DFT results

Compound  Space group  measured  Functional  V(300 K) from PBEsol including phonons [Å^3/atom]
Al1 Ti2 W1  Fm-3m  -  PBEsol, at 300 K with vibrations  15.70
Hf6IrAl2  P-62m  -  PBEsol, at 300 K with vibrations  19.74
Ba1 K1 Os4 P4  Cmmm  -  PBEsol, at 300 K with vibrations  19.70
Br1 Cl2 Li3  P-3m1  -  PBEsol, at 300 K with vibrations  18.31
C1 Si3 Zr5  P63/mcm  -  PBEsol, at 300 K with vibrations  16.97
Ac1 P3 Pd5  Cmcm  -  PBEsol, at 300 K with vibrations  16.97
PaIr3  Pm-3m  volume 16.57 Å³/atom (diffraction)  PBEsol, at 300 K with vibrations  16.55
B2 Be1 Ir5 Mg2  P4/mbm  -  PBEsol, at 300 K with vibrations  12.21
half-Heusler DyPdBi  -  -  PBEsol, at 300 K with vibrations  24.35
Al1 Ge2 Ho2  Immm  -  PBEsol, at 300 K with vibrations  20.65
Ti2MoSn  Cmcm  -  PBEsol, at 300 K with vibrations  16.86
Ag4 Cd2 Sr1  I4/mmm  -  PBEsol, at 300 K with vibrations  20.97
Ca1 P4 Sc4  I4/mmm  -  PBEsol, at 300 K with vibrations  20.82
Ge1 Mg5 Ni2  I4/mcm  -  PBEsol, at 300 K with vibrations  17.85
Ba1 Si2  R-3m  Ba1 Si2 (P-3m1): volume 25.20 Å³/atom (diffraction)  PBEsol, at 300 K with vibrations  26.69
B2 N4 Nd3  Immm  -  PBEsol, at 300 K with vibrations  13.26